r²SCAN predicts that GdFeO3-type PrTiO3 has a density of 6.37 g/cc and an E_compound − E_competing phases of -10 meV atom⁻¹.

r²SCAN+rVV10 gives Ra3SiO (Pnma, #62) a net magnetization of 0.00 μB/atom.

r²SCAN gives CALYO (Pnma, #62) a calculated electronic band gap of 4.58 eV.

the filling of voids (a learned potential's choice of filling) gives ScTiN2 (Fd-3m, #227) (element: H) an incorporated H content x (atoms/f.u.) of 2.

r²SCAN+rVV10 predicts that Ca2Tb2Se5 (P-3m1, #164) has a volume of 27.3 Å3/atom.

r²SCAN predicts that Fe2MnSn (Cmcm) has a net magnetization of 2.16 μB/atom. In experiments on Fe2MnSn (P63/mmc), the saturation moment per atom is 1.468 μB (polycrystal, 10 K).

r²SCAN+rVV10 predicts that gadolinium iodide (R-3, #148) has a volume of 43.0 Å3/atom.

r²SCAN predicts that Os5ZnAl7 (I4mm, #107) has a root mean square Fermi velocity of 5.48 10⁵ m/s, an a-axis plasma frequency of 4.96 eV, a b-axis plasma frequency of 4.96 eV and a plasma energy along the c direction of 1.10 eV.

r²SCAN gives Ba4CoTa2NbO12 (R-3m, #166) (remark: the magnetic order is undecided) a net magnetization of 0.15 μB/atom.

r²SCAN gives NaAg2Te2 (P-3m1, #164) a shear modulus of elasticity of 7 GPa and an E-modulus of 18 GPa.

r²SCAN gives ThNiRhGa2 (P4/nmm, #129) a shear modulus of elasticity of 47 GPa and an E-modulus of 127 GPa.

r²SCAN predicts that NbVO5 (001) (P4/nmm, #129) has a specific surface energy of 0.32 J/m2.

r²SCAN gives ordered Ta0.4Nb0.6Re (P4/mmm, #123) a K0 of 287 GPa.

r²SCAN+rVV10 predicts that Cs3AuI2 (Amm2, #38) (remark: or more) has a m*e along the heaviest axis of 50 mₑ and an effective hole mass mh* along the direction of largest mass of 50 mₑ.

r²SCAN predicts that Sc3TiAs4 (01-18) (R-3m, #166) has a H adsorption energy (r2SCAN) of 0.41 eV.

HSE06 predicts that Gd4Fe3O12 (P-1) has a calculated electronic band gap of 1.70 eV.

HSE06 gives Sr2AlCrO5 (Ima2, #46) a calculated electronic band gap of 3.71 eV.

r²SCAN gives Tm3Rh4Ge13 (Pm-3n, #223) a heat of formation of -0.51 eV atom⁻¹.

DD-r²SCANH with spin-orbit coupling gives Ba2Ca3Si2N6 (C2/c, #15) a calculated electronic band gap of 3.36 eV.

r²SCAN+rVV10 predicts that Li9Pt2Ir8Te20 (P-3m1, #164) has an E_exf per unit area of 49.5 meV/Å² and an E_exf (no vdW term) of 25.3 meV/Å².

r²SCAN predicts that TlBa2NbO6 (Fm-3m) (remark: no self-trapped carrier was found) has a self-trapping energy EST for electrons of 0.00 eV.

r²SCAN predicts that MgScAlSe4 (Imma, #74) has a shear modulus of elasticity of 33 GPa and an E-modulus of 86 GPa.

r²SCAN+rVV10 gives BaSnN2 (Cmce, #64) a net magnetization of 0.00 μB/atom.

r²SCAN predicts that La3ScNi4 (Pm, #6) has a net magnetization of 0.00 μB/atom.

r²SCAN+rVV10 predicts that ordered In0.25Ga0.75Te (P3m1, #156) has a density of 5.43 g/cc, an E_compound − E_competing phases of 17 meV atom⁻¹ and an E_coh per atom of 3.11 eV atom⁻¹.

PBEsol, at the ground state's structure predicts that CaZn(CO3)2 (P-4n2, #118) has an estimated energy separation from the Ce³⁺ 5d state to the conduction band minimum of 0.80 eV.

r²SCAN+rVV10 gives PbBiTe4 (P-3m1, #164) a density of 7.49 g/cc, an E_compound − E_competing phases of 31 meV atom⁻¹ and an E_coh per atom of 2.86 eV atom⁻¹.

r²SCAN predicts that Ni3Ga2Ge (P-6m2, #187) has a density of 7.77 g/cc, an E_coh per atom of 4.29 eV atom⁻¹ and a total DOS at the Fermi energy of 0.498 per eV per atom.

r²SCAN gives K2Ag3Au7 (Imm2, #44) a volume of 21.4 Å3/atom.

r²SCAN+rVV10 predicts that the (001) surface of LaB2C2 (P4/mbm) has a specific surface energy of 1.73 J/m2.

r²SCAN predicts that RuNbO4 (I41md) has a volume of 11.2 Å3/atom.

r²SCAN predicts that FeB3 (P-6m2, #187) has a net magnetization of 0.37 μB/atom.